## Ni₈N (Fm-3m, no. 225), under uniaxial strain of +1.5% in the [001] direction
DFT-PBEsol results
volumetric mass density: 8.867 g/cm^3
mean nearest-neighbour distance: 1.982 angstrom
minimum first-shell distance around N: 1.829 angstrom
maximum first-shell N–neighbour separation r_max: 1.843 angstrom
average strain perpendicular to the loading direction: -0.543 %

## Au₃Mo₄O₁₂ (Im-3, no. 204), +1% biaxial strain parallel to (001)
DFT-r2SCAN results
volumetric mass density: 8.430 g/cm^3
mean nearest-neighbour distance: 2.024 angstrom
minimum first-shell distance around Au: 2.314 angstrom
maximum first-shell Au–neighbour separation r_max: 2.329 angstrom
strain component in the direction normal to (001): -0.529 %

## Fe₁₃Ge₃ (Pm-3m, no. 221), -0.75% biaxial strain parallel to (001)
DFT-PBEsol results
volumetric mass density: 8.830 g/cm^3
mean nearest-neighbour distance: 2.423 angstrom
minimum first-shell distance around Fe: 2.411 angstrom
maximum first-shell Fe–neighbour separation r_max: 2.456 angstrom
strain component in the direction normal to (001): 1.143 %

## Nb₆PbO₁₆ (Amm2, no. 38)
DFT-HSE06 results
volumetric mass density: 5.725 g/cm^3
mean nearest-neighbour distance: 1.947 angstrom
lattice constant a: 3.837 angstrom
lattice parameter b: 10.38 angstrom
length of lattice vector c: 14.87 angstrom
mean bond length between the Pb site and its 9 nearest neighbours: 2.679 angstrom

## Ac₂OH₄ (R-3m, no. 166)
DFT-HSE06 results
volumetric mass density: 8.144 g/cm^3
mean nearest-neighbour distance: 2.450 angstrom
lattice constant a: 4.067 angstrom
length of lattice vector c: 20.24 angstrom
mean bond length between the O site and its 14 nearest neighbours: 2.768 angstrom

## SrMg2Au2Si2 (R-3m)
DFT-r2SCAN results
volumetric mass density: 6.733 g/cm^3
mean nearest-neighbour distance: 2.737 angstrom
lattice constant a: 4.390 angstrom
length of lattice vector c: 25.99 angstrom
mean bond length between the Si site and its 10 nearest neighbours: 2.916 angstrom

## Ta3NbMo2 (I4/mmm), I4/mmm order with 67% unlike pairs
DFT-r2SCAN results
volumetric mass density: 13.39 g/cm^3
mean nearest-neighbour distance: 2.800 angstrom
lattice constant a: 4.588 angstrom
length of lattice vector c: 19.51 angstrom

## LiTaS3 (R3c)
DFT-PBEsol results
volumetric mass density: 5.098 g/cm^3
mean nearest-neighbour distance: 2.384 angstrom
lattice constant a: 6.226 angstrom
length of lattice vector c: 16.54 angstrom
mean bond length between the S site and its 4 nearest neighbours: 2.487 angstrom

## Sn₃Se₂Te (Cmc2₁, no. 36)
r2SCAN+rVV10 results
volumetric mass density: 4.954 g/cm^3
mean nearest-neighbour distance: 2.755 angstrom
lattice constant a: 11.85 angstrom
lattice parameter b: 11.51 angstrom
length of lattice vector c: 6.309 angstrom
shortest interatomic distance involving Sn: 2.711 angstrom

## IrTi₅ (Cmmm, no. 65)
DFT-r2SCAN results
volumetric mass density: 7.478 g/cm^3
mean nearest-neighbour distance: 2.697 angstrom
lattice constant a: 4.520 angstrom
lattice parameter b: 9.360 angstrom
length of lattice vector c: 4.530 angstrom
shortest interatomic distance involving Ir: 2.684 angstrom

## Pt
DFT-PBEsol results
volumetric mass density: 21.57 g/cm^3
mean nearest-neighbour distance: 2.769 angstrom
lattice constant a: 3.916 angstrom
mean bond length between the Pt site and its 12 nearest neighbours: 2.769 angstrom
lab value: density 21.4 g/cm³ (fcc, 293 K), a = 3.922 Å (diffraction)

## Zn₄Na₂KCsP₄ (I4mm, no. 107)
DFT-r2SCAN results
volumetric mass density: 3.605 g/cm^3
mean nearest-neighbour distance: 2.703 angstrom
lattice constant a: 5.778 angstrom
length of lattice vector c: 16.65 angstrom
mean bond length between the Zn site and its 4 nearest neighbours: 2.497 angstrom

## HfTa₄SSe₉ (R3m, no. 160)
r2SCAN+rVV10 results
volumetric mass density: 8.098 g/cm^3
mean nearest-neighbour distance: 2.594 angstrom
lattice constant a: 3.477 angstrom
length of lattice vector c: 96.65 angstrom
mean bond length between the Hf site and its 6 nearest neighbours: 2.638 angstrom

## Zr₄CoN₅ (I4/m, no. 87)
DFT-r2SCAN results
remark: not the ground state
volumetric mass density: 7.020 g/cm^3
mean nearest-neighbour distance: 2.233 angstrom
lattice constant a: 7.184 angstrom
length of lattice vector c: 4.527 angstrom
mean bond length between the Co site and its 6 nearest neighbours: 2.304 angstrom

## Y₆Mg₂N (Fm-3m, no. 225), -0.8% biaxial strain parallel to (001)
DFT-r2SCAN results
volumetric mass density: 4.131 g/cm^3
mean nearest-neighbour distance: 2.633 angstrom
minimum first-shell distance around Y: 2.389 angstrom
maximum first-shell Y–neighbour separation r_max: 2.405 angstrom
strain component in the direction normal to (001): 0.627 %

## MgB₂Se₄ (I4/m, no. 87)
DFT-r2SCAN results
volumetric mass density: 4.157 g/cm^3
mean nearest-neighbour distance: 2.161 angstrom
lattice constant a: 7.223 angstrom
length of lattice vector c: 5.540 angstrom
mean bond length between the Se site and its 2 nearest neighbours: 2.073 angstrom